DFT results

Calculations on Ga6AlAsSb6 in Imm2 (-0.5% uniaxial strain along [100]) with hybrid DFT (HSE06) yield a longest distance from Al to its first shell of neighbours of 2.670 Å and a mean transverse strain of 0.111 %.

Calculations on Mo3Co3Al2 in R32 (at 12 GPa) with SG4 yield a volume of 12.5 Å³ per atom.

Calculations on AsSb3Se4Te2 in R3m, No. 160 with r2SCAN+rVV10 yield a volume of 27.7 Å³ per atom.

Calculations on SrFe2Sb2 in P-3m1 (on the lattice of SrMn2Sb2) with DFT-PBEsol yield a density of states within about 0.2 eV of the Fermi level of 0.752 states/eV per atom, a spin polarisation near the Fermi level of -30.81 % and a largest spin moment on one atom of 2.604 μB.

With PET-OMat-S (machine-learned potential), we obtain for BaFeO3 in Pm-3m (remark: without LO-TO splitting) a highest zone-center phonon of 425 cm⁻¹.

With EAM (force field), we obtain for Mo2NiPtTi8 in I4/mmm, No. 139 (+1.5% biaxial strain in the (100) plane) an energy relative to the unstrained cell of 5.131 meV/atom and a mean in-plane stress, positive in tension of 3.206 GPa.

Calculations on Al3As4Ga2P in Imm2, No. 44 (at 2 GPa) with hybrid DFT (HSE06) yield a theoretical smallest direct gap of 2.069 eV.

Calculations on CaIn3Sc2 in P4/mmm, No. 123 with r2SCAN+SOC yield a formation energy of -0.54 eV per atom.

Calculations on Lu2S3 in Pnma, No. 62 with HSE06+D3(BJ) yield a formation energy of -2.45 eV per atom.

With PET-MAD-S 1.6 (machine-learned potential), we obtain for Sc2TeS in R3m a lowest optical phonon at the zone centre (negative if imaginary) of 143.6 cm⁻¹.

With DFT (r2SCAN), we obtain for MoNiGa in I4mm (on the lattice of TaNiGa) a mean distance to the nearest neighbour of 2.551 Å and a mean distance from the Mo site to its 14 nearest neighbours of 2.842 Å.

With PET-OMat-S (machine-learned potential), we obtain for BaGa2Ni in R-3m, No. 166 a formation energy of -0.38 eV per atom.

With G0W0+BSE, we obtain for AlN in F-43m, No. 216 (+1% biaxial strain in the (001) plane) a refractive index at 589 nm with excitons of 2.269. As measured, unstrained AlN (phase not stated) has a refractive index of 2.2 (visible light).

Calculations on ZnHgS2 in P3m1 with hybrid DFT (HSE06) yield a formation energy of -0.58 eV per atom.

Calculations on Bi2MgTe4 in R-3m, No. 166 (+2.4% shear strain between [0001] and [1-100]) with rVV10 yield a theoretical smallest direct gap of 0.450 eV.

Calculations on Au3Er4Li in P4/mmm, No. 123 with PET-OMat-S (machine-learned potential) (remark: not the ground state) yield a formation energy of -0.65 eV per atom.

With DFT-PBEsol, we obtain for BGa3N2P2 in P-4m2, No. 115 an elastic constant C33 of 226.7 GPa, an elastic constant C44 of 119.5 GPa, a Poisson's ratio (Hill average) of 0.238, a Vickers hardness (empirical estimate) of 13.96 GPa, a longitudinal speed of sound in a polycrystal of 7.465 km/s and a transverse speed of sound in a polycrystal of 4.378 km/s.

Calculations on Al4InN5 in Imm2, No. 44 with DFT (r2SCAN) yield a lattice constant a of 3.162 Å, a lattice constant b of 15.95 Å, a lattice constant c of 4.480 Å, a density of 4.305 g/cm³ and a mean distance to the nearest neighbour of 1.909 Å.

With hybrid DFT (HSE06), we obtain for AgNbO4Rb2 in I-4, No. 82 a volume of 20.0 Å³ per atom.

Calculations on Cu2GaInSe4 in I-4, No. 82 with r2SCAN+D3(BJ) yield a theoretical smallest direct gap of 1.897 eV.

Calculations on Ca4AuCu in I422 (+2% biaxial strain in the (001) plane, other dimensions held) with DFT-PBEsol (remark: without LO-TO splitting) yield a highest zone-center phonon of 182 cm⁻¹.

With BEEF-vdW, we obtain for NiHf in P21/m a formation energy of -0.50 eV per atom. Experiment gives NiHf (Cmcm) a formation enthalpy of -96.6 kJ/mol (298 K, direct synthesis calorimetry).

With MS-B86bl, we obtain for Ag2AuSc in I4/mmm, No. 139 a volume of 17.9 Å³ per atom.

With hybrid DFT (HSE06), we obtain for FePTe in P21/c a mean distance from the P site to its 3 nearest neighbours of 2.225 Å.